Simulation summary

Compound & Space group & System & Functional & Remark & E_form [eV atom⁻¹] & expt. \\
\hline
intermetallic Mg10TlAl & C2 & - & revTPSS & doubtful: it includes the strain energy of another functional's geometry & 0.0 & - \\
Na2BaNBr & P4/mmm & - & r²SCAN & - & -0.8 & - \\
Ag2PdBr4 (silver palladium bromide) & P4/mmm & - & GGA-PBEsol & - & -0.3 & - \\
ordered SnSe1.25S0.75 & Cm & - & PET-MAD-S 1.6 (machine-learned potential) & - & -0.5 & - \\
β-Si3N4 & P63/m & initially P63/m & LDA & doubtful: it includes the strain energy of another functional's geometry & -1.5 & formation enthalpy -828 kJ/mol (powder, 298.15 K, fluorine combustion calorimetry) \\
intermetallic CrCo2Al & Fm-3m & - & MACE-MPA-0 (machine-learned potential) & - & -0.2 & - \\
intermetallic AuInSn2 & P-6m2 & - & r²SCAN & - & 0.0 & - \\
TiPtSi (titanium platinum silicide) & F-43m & - & GGA-PBEsol & - & -1.0 & - \\
intermetallic Co5PdNi & Cm & - & GGA-PBE & - & 0.0 & - \\
ZrTi2Ta2N5 (zirconium titanium tantalum nitride) & R3m & - & r²SCAN & - & -1.6 & - \\
Nb2Si3C3Sn2 & R3m & - & GGA-PBEsol & doubtful: it includes the strain energy of another functional's geometry & 0.4 & - \\
ordered Na0.25Li1.75O & R-3m & - & MACE-MPA-0 (machine-learned potential) & - & -1.5 & - \\